Computed values

PBEsol gives Ge2 La1 Pt2 [P4/nmm, #129] a ΔE_f of -0.99 eV atom⁻¹.

HSE06 predicts that Hf1 Mn1 Pt1 [I4mm, #107] has a computed electronic band gap of 0.00 eV.

rVV10 gives C₂₆H₁₈Se₂ [P-1, #2] (under an applied pressure of 4 GPa) (remark: doubtful) a direction-averaged hole mass m_h (harmonic mean) of 2.280 mₑ.

HSE06+D3 predicts that O1-NiO₂ (shear strain of +3.38% between the [11-20] and [1-100] directions) has a computed minimum direct band gap of 2.788 eV, a direction-averaged hole mass m_h (harmonic mean) of 1.754 mₑ, a strain energy per atom of 5.691 meV atom⁻¹ and a shear stress of 5.337 GPa.

SevenNet-l3i5 (machine-learned potential) predicts that Lu1 O1 P1 V1 [Pmma, #51] has a shear modulus (VRH average) of 35.44 GPa, a modulus of elasticity (Hill average) of 95.98 GPa, an ω_max(Γ) of the simulation cell of 646.9 cm^-1, a ν (Hill average) of 0.354, a longitudinal acoustic velocity (polycrystalline average) of 4.764 km/s and a transverse acoustic velocity v_T in polycrystalline form of 2.264 km/s.

r2SCAN+rVV10 predicts that Co1 Pt1 Se4 [P2/m, #10] has a length of lattice vector a of 5.007 angstrom, a unit cell dimension b of 3.624 angstrom, a unit-cell parameter c of 6.299 angstrom, a ρ of 8.280 g cm⁻³ and an avg. NN distance r_NN of 2.396 angstrom.

r²SCAN gives Hg1 Se3 Te3 Zn5 [P3m1, #156] (under an applied pressure of 1 GPa) a threshold energy for strong absorption (10 per micrometer) of 2.855 eV, a reflectivity R(λ = 589 nm) of 24.98 %, a refractive index at 589 nm of 2.981, a k (589 nm) of 0.215, a refractive index at 193 nm of 1.954 and a k (193 nm) of 2.241.

MS1 predicts that Br2 Sn1 [Pnma, #62] (uniaxial strain ε = +3% along [001]) has a computed minimum direct band gap of 2.649 eV. In the lab, unstrained Br2 Sn1 (Pnma) shows a band gap of 3.4 eV (powder, 300 K, diffuse reflectance).

r²SCAN predicts that MnPt7 [Cmmm] has a total magnetic moment per atom of 0.64 μB/atom.

HSE06+D3 gives C6H5BrN2 [P-1] (at 1 GPa) a longest Br–X distance (X = first-shell neighbor) of 2.069 angstrom and a ΔV/V_0 of -7.278 %.

LDA gives Ga1 Mg1 Ni1 [I4mm, #107] (using the MgPdGa cell parameters) a DOS within ~0.2 eV of E_F of 0.423 states/eV per atom and a mean carrier speed at the Fermi energy of 6.125 10⁵ m/s.

PBEsol predicts that Cu1 O4 Zn3 [P-43m, #215] has a total magnetic moment per atom of 0.12 μB/atom.

MACE-MPA-0 (machine-learned potential) gives Ag7 Al1 [Fmmm, #69] a volume of 17.6 Å³/atom.

PBEsol gives Ge [P4₃2₁2, #96] (+1% biaxial (001) strain at constant perpendicular cell length) (remark: doubtful: the gap is so narrow that the bands may be inverted) a direction-averaged hole mass m_h (harmonic mean) of 0.256 mₑ. Measurements on unstrained Ge (Fd-3m) find a hole mass of 0.34 m_e (density-of-states, split-off band included).

GFN1-xTB (tight binding) gives Al3 As3 Ga1 Sb1 [P3m1, #156] ((0001) plane strained biaxially by -1.2%) a volume of 22.8 Å³/atom.

r²SCAN gives Ag2 Ca1 Li2 P2 [R-3m, #166] a ΔE_f of -0.70 eV atom⁻¹.